Calculated properties

When the (010) surface plane of Y2PdGe (P2_1/m) (film thickness 12.8 Å) is calculated with LDA, the calculated band gap is 0.00 eV.
When the (11-20) surface plane of Sc3HfC2S2 (P3m1) (film thickness 8.5 Å) is calculated with HSE06, the calculated band gap is 0.00 eV.
We ran r2SCAN on the (100) surface plane of Mg2Ir2Si (P4/mbm) (film thickness 9.1 Å) and found that its calculated band gap is 0.00 eV.
We ran HSE06+D3(BJ) on NbTe2 (P-6m2) and found that its calculated band gap is 0.00 eV. In the lab, NbTe2 (C2/m) shows a band gap of 0 eV (a metal, no gap).